Calculated properties

PBE predicts that a (1 1 0)-oriented zinc-blende SnGe surface (H-capped slab of thickness 8.8 Å) has an electron affinity of 4.0 eV.
optB88-vdW gives a (0 1 0)-oriented ScAl3N4 surface in Cm, #8 (slab thickness = 4.8 Å) an electron affinity of 2.9 eV.
PBE+D3(BJ) predicts that a sheet of CuTe2Cl in P21/c (2 layers) has an electron affinity of 4.4 eV.
PBE+D3(BJ) gives a sheet of WS2 in P63/mmc (2 layers) an electron affinity of 3.9 eV. As measured, WS2 (R3m) has an electron affinity of 3.62 eV (film, 1 layer, inverse photoemission with UPS).
HSE06@PBE predicts that the (0001) surface of low quartz (SiO2) (slab thickness = 7.3 Å) has an electron affinity of 4.3 eV. Experiment gives SiO2 (amorphous) an electron affinity of 0.9 eV (300 K, approximate).
PBE predicts that a 2D slab of 1T-HfS2 (1L nanosheet) has an electron affinity of 5.2 eV.
HSE06 gives a (11-20)-oriented Ba2ScTaS6 surface in R-3, #148 (slab thickness = 7.1 Å) an electron affinity of 4.2 eV.
LDA predicts that the (100) surface of B3Sb2As in Imm2 (7.2 Å film) has an electron affinity of 4.8 eV.
PBEsol+D3(BJ) gives a 2D slab of InSe in R3m, #160 (2L) an electron affinity of 4.7 eV. Experiment gives InSe (layered, R3m) an electron affinity of 4.45 eV (few layers).
PBE gives a (1 0 0)-oriented GaAl2As3 surface in I-4m2, #119 (slab thickness = 8.0 Å) an electron affinity of 4.2 eV.
PBE+D3(BJ) gives a 2D slab of SbScSeTe2 in R3m, #160 (1L nanosheet) (remark: doubtful) an electron affinity of 3.4 eV.
PBEsol predicts that a (1 1 0)-oriented CdTe surface (slab thickness = 16.1 Å) has an electron affinity of 4.1 eV. As measured, CdTe (F-43m) has an electron affinity of 4.28 eV (p-type).
r²SCAN+D3(BJ) gives a sheet of ZrNCl in R-3m (2 layers) an electron affinity of 4.7 eV.
PBE predicts that a (0 0 1)-oriented anatase HfO2 surface (slab thickness = 5.3 Å) has an electron affinity of 2.0 eV. In experiments on HfO2 (phase not stated), the electron affinity is 2.7 eV.
PBE predicts that a 2D slab of Ge2PBr (in-plane strain εxx = εyy = +2%) has an electron affinity of 4.4 eV.
PBEsol gives a (0 1 0)-oriented Mg2Zn4S3Te3 surface in Cm, #8 (slab thickness = 18.5 Å) an electron affinity of 3.9 eV.